| Formula | Symmetry | Case | Method | Remark | Result | observed |
|---|---|---|---|---|---|---|
| rhombohedral InVC₂(112̄0) slab | R3m, No. 160 | 6.8 Å thick | HSEsol | - | electron affinity 3.54 eV | - |
| trigonal Sb₂Ge₂Se₅ | P3̄m1, No. 164 | - | DFT (LDA) | doubtful | shear modulus (Hill average) 35.81 GPa; Young's modulus (Hill average) 87.34 GPa; elastic constant C11 114.6 GPa; elastic constant C12 27.63 GPa; elastic constant C13 31.86 GPa; elastic constant C33 67.59 GPa | - |
| tetragonal SnSiO₄ | P4̄2₁m, No. 113 | neutral silicon-site vacancy (V_Si), cell size N_atoms = 24 | DFT (r2SCAN) | - | mean outward shift of the defect site's first shell of neighbours 0.123 Å; largest shift of a host atom 0.180 Å | - |
| monoclinic CoNiAl₂ | P2₁, No. 4 | - | DFT-PBEsol | - | density of states within about 0.2 eV of the Fermi level 0.776 states/eV per atom | - |
| ottemannite tin sesquisulfide(010) slab | Pnma, No. 62 | 5.7 Å thick | HSE06@PBE | - | ionization energy 6.41 eV | Sn2S3 (Pnma): ionisation energy 4.66 eV (single crystal, XPS valence band edge and secondary electron cutoff) |
| Ga3AlN3P | Cm | (010) surface, 6.7 Å film | PET-MAD-S 1.6 (machine-learned potential) | - | surface energy 0.93 J/m² | - |
| tetragonal manganese distannide(101) slab | I4/mcm, No. 140 | 10.3 Å thick | DFT (r2SCAN) | - | work function 4.33 eV | - |
| InN | F-43m | - | PET-MAD-S 1.6 (machine-learned potential) | - | shear modulus (Hill average) 52.99 GPa; Young's modulus (Hill average) 141.0 GPa; elastic constant C11 174.2 GPa; elastic constant C12 120.6 GPa; elastic constant C44 83.40 GPa; Poisson's ratio (Hill average) 0.330 | - |